Calculated properties

Ag2CdSiSe3Te in Cm, at a pressure of 1 GPa by HSE06 → calculated band gap 1.26 eV
Sr2CaBi2 in Cmc21 by LDA → calculated band gap 0.22 eV
Ni7PtSn8 in P-3m1 by vdW-DF → calculated band gap 0.00 eV
Pb2Sn2MgS5 in R3m, at a pressure of 4 GPa by r²SCAN → calculated band gap 0.00 eV
TaCo in P2_1/m by HSE06 → calculated band gap 0.00 eV
GaBr2I in C2/m, at 4 GPa by rev-vdW-DF2 → calculated band gap 2.28 eV
Pt2AgS4 in P2/m by HSE06 → calculated band gap 1.08 eV
AlScGe2O7 in C2 by PBEsol → calculated band gap 3.93 eV
barium dititanate in Pnma, [010] axis strained by +1.6%, remaining dimensions unchanged by B1WC → calculated band gap 4.26 eV; vs experiment: BaTi2O5 (C2): optical gap = 3.4 eV (roughly, at an unstated temperature, from the optical absorption edge, on a single crystal)
Pd4NiCuSn2 in Pmmm, [010]–[001] shear strain: +3% by HSE06 → calculated band gap 0.00 eV
Li2Au2SeS in C2/m, ε_biax = -0.5% in the (010) plane by HSE06 (remark: doubtful: two programs disagree under PBEsol) → calculated band gap 1.80 eV
perovskite potassium zinc fluoride in Pm-3m, ε_biax = -1.2% in the (110) plane by HSE06@PBE → calculated band gap 6.31 eV
Na4Si3Ge in Pmm2, -1% biaxial strain in the (010) plane by WC → calculated band gap 0.00 eV
ZnCs2CdF6 in P4/mmm, at a pressure of 3 GPa by HSE06 → calculated band gap 5.57 eV
LaGeTe3 in P-31m, cell parameters taken from LaSiTe3 by r²SCAN+rVV10 → calculated band gap 0.92 eV
Ga2AlP2As in I4/mmm, cell parameters taken from In2AlP2As by optB88-vdW → calculated band gap 0.00 eV
C7H4BrNS in P2_1 by HSE06+D3 → calculated band gap 3.44 eV
Hf2Zr2Se7Te in Pm, +1.5% uniaxial strain along [100], other dimensions held by B3PW91 → calculated band gap 0.91 eV
UCo5Si3 in P4/mmm, ε_biax = +2.25% in the (001) plane, all other strains zero by PBEsol → calculated band gap 0.00 eV
In2S3 in Pnma by HSEsol → calculated band gap 2.20 eV; vs experiment: In2S3 (I41/amd): band gap = 2.1 eV
NiPdIn2 in Pmm2, ε_biax = +1% in the (001) plane, all other strains zero by HSE06 → calculated band gap 0.00 eV
C18H14N2S4 in P21/c, -1% biaxial strain in the (100) plane by DD-r²SCANH → calculated band gap 3.82 eV
K2CuAuC4 in P4/mmm, cell parameters taken from Rb2CuAuC4 by PBEsol → calculated band gap 1.79 eV
MoBiF6 in R-3 by PBEsol → calculated band gap 1.38 eV